Calculated properties

At the PBEsol level, orthorhombic Na3Ba2CaP2Bi (Amm2) (remark: doubtful) shows an average ε_∞ of 9.899 and a zero-frequency electronic refractive index (directional average) of 3.146.
According to SCAN, cubic intermetallic YScAg2 (Fm-3m) has a calculated bandgap energy of 0.00 eV.
At the PBEsol level, rhombohedral rubidium tantalum nitride RbTaN2 (R-3m) shows a calculated bandgap energy of 0.92 eV. Measurements on RbTaN2 (Pbca) find a band gap of 2.5 eV (powder, diffuse reflectance).
According to PBEsol, orthorhombic intermetallic Ta2Fe2Ir3Rh (Fmmm) has a softest optical mode frequency at q = 0 (negative if unstable) of 74.27 cm^-1.
At the r2SCAN level, tetragonal intermetallic MgRhZn (I4mm) shows an in-plane ρ_0 × λ (⊥ c) of 16.06 10⁻¹⁶ Ω m² and a ρ_0λ along c of 10.99 10⁻¹⁶ Ω m².
According to PBEsol+U, GdSc4 (I4/mmm) (remark: not the ground state) has an electronic density of states near the Fermi level (within about 0.2 eV) of 1.739 states/eV per atom, a spin polarization around the Fermi energy of -2.23 % and a maximum spin magnetic moment on a single atom of 7.064 μ_B.
According to r2SCAN, Y2Sc2AlN5 (R3m) (-1% uniaxial strain along [1-100]) (remark: without LO-TO splitting) has a maximum zone-center phonon frequency (no LO-TO splitting) of 671 cm^-1.
At the PBEsol level, cubic Ba2LuPO6 (Fm-3m) shows a softest optical mode frequency at q = 0 (negative if unstable) of 136.2 cm^-1, an average ε_∞ of 4.541, a zero-frequency electronic refractive index (directional average) of 2.131 and an extraordinary minus ordinary refractive index of 0.000.
According to HSE06, tetragonal strontium tin sulfide SrSnS2 (P4/mmm) has a B_0 of 55 GPa.
According to PBEsol, monoclinic intermetallic PtPdIn (C2/m) (+5.4% shear deformation between [010] and [001]) (remark: without LO-TO splitting) has a maximum zone-center phonon frequency (no LO-TO splitting) of 196 cm^-1.
At the r2SCAN level, tetragonal AgAl3P2Te2 (P-4m2) (cell parameters taken from AgAl3As2Te2) shows a nearest-neighbor distance averaged over all atoms of 2.548 angstrom and a mean P-site bond distance (CN = 4) of 2.454 angstrom.
At the PET-OMAD-S (machine-learned potential) level, Cd5OSe4 (I-4m2) shows a softest optical mode frequency at q = 0 (negative if unstable) of 27.15 cm^-1, an orientation-averaged phonon thermal conductivity at 300 K of 2.345 W/(m K), a lattice contribution to the thermal conductivity normal to the c axis at 300 K of 2.833 W/(m K) and an average κ_L at 300 K (isotopically pure) of 2.371 W/(m K).
At the M11 level, Al2CS (P-4m2) (at 1.5 GPa) shows a calculated bandgap energy of 5.83 eV.
At the optPBE-vdW level, Ta3NbAs4O4 (P1) shows an E_form of -1.35 eV per atom.
According to r2SCAN, tetragonal Fr2MoOCl5 (I4mm) (remark: without LO-TO splitting) has a maximum zone-center phonon frequency (no LO-TO splitting) of 972 cm^-1.
At the r2SCAN level, BaSrAuGe (R3m) (on the lattice of BaSrCuGe) shows a nearest-neighbor distance averaged over all atoms of 2.920 angstrom and a mean Au-site bond distance (CN = 3) of 2.538 angstrom.
According to PBEsol, monoclinic intermetallic MnFe2Ni3 (P2/m) has an a of 4.317 angstrom, a lattice parameter b of 2.461 angstrom, a unit cell dimension c of 6.075 angstrom, a density of 8.816 g/cm3, a nearest-neighbor distance averaged over all atoms of 2.449 angstrom and an angle β between the conventional lattice vectors a and c of 90.67 degrees.
According to LDA, rhombohedral silver lithium strontium phosphide Ag2Li2SrP2 (R-3m) has an E_form of -0.61 eV per atom.
According to LAK, CsCl-type ruthenium monosilicide has a calculated bandgap energy of 0.00 eV. When RuSi (P213) is measured, the band gap is 0.31 eV (activated resistivity).
At the r²SCAN+D3(BJ) level, rhombohedral indium monosulfide (R-3m) ((0001)-plane biaxial strain: -1%) shows an ε_zz (z normal to the (0001) plane) of 0.707 %.
At the MS-B86bl level, Heusler MnFe2Ga (remark: not the ground state; doubtful) shows an E_form of -0.01 eV per atom.
At the SevenNet-l3i5 (machine-learned potential) level, Ti3TaO7 (C2221) shows an E_form of -2.69 eV per atom.
At the r2SCAN level, orthorhombic Ag2HgSnS2Se2 (Fmm2) ((001)-plane biaxial strain: +2.4%) (remark: without LO-TO splitting) shows a maximum zone-center phonon frequency (no LO-TO splitting) of 307 cm^-1.
According to HSE06, orthorhombic intermetallic TaVMn (Imma) has a softest optical mode frequency at q = 0 (negative if unstable) of 148.5 cm^-1.
At the r2SCAN level, cubic intermetallic HgNi (Pm-3m) (ε_biax = -2.25% in the (001) plane, all other strains zero) (remark: without LO-TO splitting) shows a maximum zone-center phonon frequency (no LO-TO splitting) of 202 cm^-1.
At the MGGAC level, cubic Cs2AgPBr6 (Fm-3m) shows a m_e* of 0.27 m0.
At the rSCAN level, cubic magnesium zinc telluride MgZn3Te4 (P-43m) ((110)-plane biaxial strain: +3%) shows a calculated bandgap energy of 1.46 eV. Measurements on unstrained MgZn3Te4 (alloy, F-43m) find a band gap of 2.4 eV (UV-vis-NIR transmittance).
At the PBEsol level, tetragonal GeSnSe2 (P4/mmm) shows an E_form of -0.31 eV per atom.
At the HSE12s level, rhombohedral SbInSe3 (R3c) shows a calculated direct gap E_g,dir of 1.489 eV. Experiment gives SbInSe3 (Pnma) a band gap of 0.92 eV (optical measurement).
According to r²SCAN+D3(BJ), orthorhombic zirconium titanium nitride ZrTi3N2 (Imma) (under 4 GPa pressure) has an electronic density of states near the Fermi level (within about 0.4 eV) of 0.472 states/eV per atom.
At the LC-ωPBE level, trigonal rubidium tin arsenide RbSnAs (P3m1) shows a calculated direct gap E_g,dir of 4.650 eV.
At the PBEsol level, cubic zinc telluride (ε_[110] = +1.2%, uniaxial) shows an atomic volume of 28.1 Å³/atom. In the lab, unstrained ZnTe (F-43m) shows a volume of 28.22 Å³/atom (diffraction).